Within PBEsol, CdPbO3 in R32, #155 is found to have a mean atomic volume of 14.0 Å³ per atom.
Within PET-MAD-S 1.6+D3(BJ) (machine-learned potential), K5NaS3 in P-62m, #189 is found to have a mean atomic volume of 31.0 Å³ per atom.
Within PBE, TaSi5C6 in P3m1, #156 (+2% biaxial strain in the (0001) plane) is found to have a mean atomic volume of 11.6 Å³ per atom.
Measurements on unstrained ZnV2O6 (C2) find a volume of 11.07 Å³/atom (diffraction). Within PET-OMAD-S (machine-learned potential), brannerite-type ZnV2O6 in C2/m (-1.2% uniaxial strain along [010]) is found to have a mean atomic volume of 11.0 Å³ per atom.